HSE run on Mg4ZnO5 [I4/m] finished: calculated energy gap = 5.22 eV
an optimally tuned hybrid (PBE-based, with a spin-orbit correction) run on ordered ZnTe₀.₅S₀.₅ [I-42d] finished: calculated difference between the minimum direct gap and the fundamental gap with the optimally tuned hybrid functional = 0.00 eV
r²SCAN+rVV10 run on ordered BaGe₀.₅Si₀.₅ [Amm2] finished: total magnetic moment per atom = 0.00 μB/atom
r²SCAN run on KThPt₄ [F-43m] finished: formation energy = -0.78 eV/atom
r²SCAN run on InGa₃Sb₃As (010) [Pmn2₁] finished: surface energy γ = 0.46 J/m^2
r²SCAN run on Mo2N [Cmcm], (110) surface finished: WF = 4.67 eV; vs experiment: Mo2N (phase not stated): work function 5.33 eV
r²SCAN run on GaAlO₃ [R3c], V_O[0] finished: vacancy-induced Δμ_tot = 0.00 μB
r²SCAN+U with independent particles and HSE06's gap run on Cs8Fe8SnSi15O48 [P1], gap: HSE06, wavelength: 589, thickness: 500 finished: variation of the optical absorption onset with polarisation = 0.02 eV, α(589 nm) = 0.00 per μm, theoretical maximum solar cell efficiency for a film 500 nm thick = 0.0 %, independent-particle electronic dielectric constant = 2.61, constringence = 39.0
r²SCAN run on SnV₂O₇ [P2₁] finished: D_calc = 3.39 g/cm³, ΔE vs. competing phases = 13 meV/atom, cohesive energy (E_coh) = 5.53 eV/atom
GGA-PBEsol run on Ti₄Os₅Si [P4/mmm] finished: V/N = 14.0 Å³ per atom
r²SCAN+rVV10 run on B14As3P11 [R3m] finished: calculated energy gap = 0.77 eV
HSE run on SiC [P6₃] finished: formation energy = -0.19 eV/atom; vs experiment: SiC (phase not stated): formation enthalpy -65.3 kJ/mol (298 K, marked uncertain)
r²SCAN+rVV10 run on GeOsSe [Pmn2₁] finished: D_calc = 10.92 g/cm³, ΔE vs. competing phases = 1 meV/atom, cohesive energy (E_coh) = 5.30 eV/atom
r²SCAN+rVV10 run on Rb₂VSe₃ [C2/m] finished: shear modulus G = 7 GPa, Young's modulus of elasticity = 19 GPa
r²SCAN run on Ni₁₃Pd₄Zn₂In₅N₄ (102) [P4/mmm], spin polarisation off finished: surface energy γ = 1.50 J/m^2
r²SCAN run on Hf₈C₂O (111) [C2/m] finished: surface energy γ = 2.11 J/m^2
r²SCAN run on OsSi [Pm-3m] finished: D_calc = 14.33 g/cm³, cohesive energy (E_coh) = 6.74 eV/atom, total DOS at the Fermi energy = 0.131 per eV per atom; vs experiment: density 13.98 g/cm³ (CsCl type)
r²SCAN run on Rb₄MgMoN₄ [I222] finished: D_calc = 4.12 g/cm³, ΔE vs. competing phases = 76 meV/atom, cohesive energy (E_coh) = 3.38 eV/atom
r²SCAN run on CaPd₄Al [I4/mmm] finished: formation energy = -0.73 eV/atom
r²SCAN run on In2O3 [R-3m] finished: r2SCAN-calculated ε_inf = 4.46; vs experiment: In2O3 (Ia-3): electronic permittivity 4.08 (single crystal)
r²SCAN run on Pd₄Sn [R-3m] finished: formation energy = -0.40 eV/atom
r²SCAN run on chernovite-(Y) (YAsO₄) finished: V/N = 13.1 Å³ per atom; vs experiment: volume 12.40 Å³/atom (diffraction)
r²SCAN+rVV10 run on Ir₄Si₃As₂Te₃ (010) [P-1] (remark: may be polar) finished: surface energy γ = 1.71 J/m^2
r²SCAN run on CuAlSnGeN4 [I-4] finished: D_calc = 5.91 g/cm³, cohesive energy (E_coh) = 4.56 eV/atom
r²SCAN run on W₃Ru₂SiC (111) [Fd-3m] finished: surface energy γ = 2.62 J/m^2
r²SCAN run on Ba₂BiAlO₆ [Fm-3m] finished: shear modulus G = 94 GPa, Young's modulus of elasticity = 231 GPa
r²SCAN+rVV10 run on Tl3LuIn2Se6 [C2/m], (001) surface (remark: may be polar) finished: surface energy γ = 0.66 J/m^2
r²SCAN run on TmCo₂Si₂ [I4/mmm] finished: V/N = 14.1 Å³ per atom
GGA-PBEsol run on NaCaTa₂N₄ [R-3m] finished: B0 = 167 GPa
r²SCAN run on LiNbO3-type PbZnO₃ finished: mean linear thermal expansion coefficient at 300 K within the full quasi-harmonic approximation (r2SCAN) = 10.3 ×10⁻⁶ K⁻¹, proportion of the positive part of the thermal expansion coefficient α at 300 K cancelled by phonons with Grüneisen parameter γ < 0, from the r2SCAN functional = 0.00 %
r²SCAN+rVV10 run on CsKPtTe₂Se [P-1] (remark: with spin-orbit coupling) finished: ΔE vs. competing phases = 62 meV/atom
r²SCAN run on Cs2PbZnO4 [Pc] finished: shear modulus G = 17 GPa, Young's modulus of elasticity = 45 GPa